DFT results

Task: estimate the MS0 result for MgSn3N (Pm-3m, No. 221).
Answer: volume 21.3 Å³/atom

Task: estimate the PET-OMat-S (machine-learned potential) result for Zr4TaC5 (I4/m, No. 87).
Answer: volume 12.6 Å³/atom

Q: What does DFT-PBEsol give for Y3ScO6 (R-3)?
A: The volume is 13.9 Å³/atom.

Task: estimate the DFT-r2SCAN result for ordered Tl2Se2.5Te0.5 (I4/m, No. 87) (under 2 GPa pressure).
Answer: volume 26.8 Å³/atom

Task: estimate the DFT-PBEsol result for ZnSnGePAs (P1, No. 1) ((001) biaxial strain, ε = -1%).
Answer: volume 21.2 Å³/atom

Q: What does DFT (LDA) give for CoPt7 (Fm-3m, No. 225) ((001) biaxial strain, ε = +2%)?
A: The volume is 14.5 Å³/atom.

Task: estimate the SevenNet-l3i5 (machine-learned potential) result for VTaNbN3 (P3m1, No. 156) (under 3 GPa pressure).
Answer: volume 10.1 Å³/atom

As measured, TiSe2 (P-3m1) has a volume of 21.60 Å³/atom (diffraction).
Q: What does DFT (LDA) give for TiSe2 (P4_2/mnm, No. 136)?
A: The volume is 21.2 Å³/atom.

Q: What does DFT-HSE06 give for KMg4PAs2 (P4/mmm, No. 123)?
A: The volume is 24.8 Å³/atom.

Q: What does PET-OMat-S (machine-learned potential) give for LiNbRuSi (F-43m, No. 216)?
A: The volume is 13.8 Å³/atom.

Task: estimate the DFT-r2SCAN result for MoZr2N (Immm, No. 71).
Answer: volume 16.8 Å³/atom

Q: What does DFT-r2SCAN give for LiLuPdGe (F-43m, No. 216)?
A: The volume is 16.4 Å³/atom.

In the lab, La4PdO7 (C2/m) shows a volume of 15.51 Å³/atom (diffraction).
Q: What does DFT-PBEsol give for La4PdO7 (C2/m, No. 12)?
A: The volume is 15.0 Å³/atom.

Q: What does MACE-MPA-0 (machine-learned potential) give for Fe5Si (P-3m1, No. 164)?
A: The volume is 11.4 Å³/atom.

Task: estimate the rev-vdW-DF2 result for Nb5Te2 (I4/mmm, No. 139) ((001) biaxial strain, ε = +1%).
Answer: volume 21.1 Å³/atom

Task: estimate the DFT-PBEsol result for ordered Zr0.5Ti0.5O2 (Pmmm, No. 47).
Answer: volume 11.6 Å³/atom

Q: What does vdW-DF2 give for MgPb3Sn2Se6 (P3m1, No. 156)?
A: The volume is 30.5 Å³/atom.

Q: What does MACE-MPA-0 (machine-learned potential) give for YbFeIn5 (P4/mmm, No. 123) (remark: not the ground state)?
A: The volume is 23.3 Å³/atom.

Task: estimate the DFT-PBEsol result for Mg2Hg4SSe5 (P3m1, No. 156) ((0001) biaxial strain, ε = -3%).
Answer: volume 26.5 Å³/atom

In the lab, WP2 (Cmc21) shows a volume of 14.64 Å³/atom (diffraction).
Task: estimate the DFT-PBEsol result for orthorhombic WP2.
Answer: volume 14.5 Å³/atom

Task: estimate the rev-vdW-DF2 result for ZrSnTe4 (Cmc2_1, No. 36) (uniaxial strain ∥ [010]: +0.75%).
Answer: volume 31.8 Å³/atom

Q: What does SCAN+rVV10 give for face-centered cubic Ar ((111) biaxial strain, ε = +1.6%)?
A: The volume is 33.7 Å³/atom.

Q: What does MACE-MPA-0 (machine-learned potential) give for Ta2Cr (I4/mmm, No. 139) (uniaxial strain ∥ [110]: +1%)?
A: The volume is 16.1 Å³/atom.

As measured, unstrained KUCuS3 (Cmcm) has a volume of 23.66 Å³/atom (293 K, diffraction).
Q: What does CHGNet 0.3.0 (machine-learned potential) give for KUCuS3 (Cmcm) (+0.5% uniaxial strain along [001])?
A: The volume is 23.7 Å³/atom.

Task: estimate the EAM (force field) result for Ta4Au (Fmmm, No. 69) ((001) biaxial strain, ε = +0.8%) (remark: doubtful: it relaxed to a cell whose proportions differ from the given one's by over 8%).
Answer: volume 18.3 Å³/atom

Q: What does DFT-HSE06 give for Na4CuBr5 (R3m)?
A: The volume is 32.5 Å³/atom.

Task: estimate the DFT-r2SCAN result for Ti3GaC (Pm-3m, No. 221) ((001) biaxial strain, ε = -1.5%).
Answer: volume 13.9 Å³/atom

Task: estimate the DFT-PBEsol result for CdZr3C2 (P6_3/mmc, No. 194).
Answer: volume 16.2 Å³/atom

In the lab, CdGeP2 (I-42d) shows a volume of 22.15 Å³/atom (diffraction).
Task: estimate the PET-OMAD-S (machine-learned potential) result for CdGeP2 chalcopyrite.
Answer: volume 22.1 Å³/atom

Q: What does DFT-PBEsol give for SrAs2Se3S (P1, No. 1) (P1 atomic arrangement with 36% mixed pairs)?
A: The volume is 27.7 Å³/atom.

Task: estimate the DFT-r2SCAN result for CrFe5Pt (R3m) (remark: doubtful).
Answer: volume 12.8 Å³/atom

Task: estimate the DFT-PBEsol result for ErIrSi3 (I4mm, No. 107) (uniaxial strain ∥ [001]: +1.6%).
Answer: volume 16.8 Å³/atom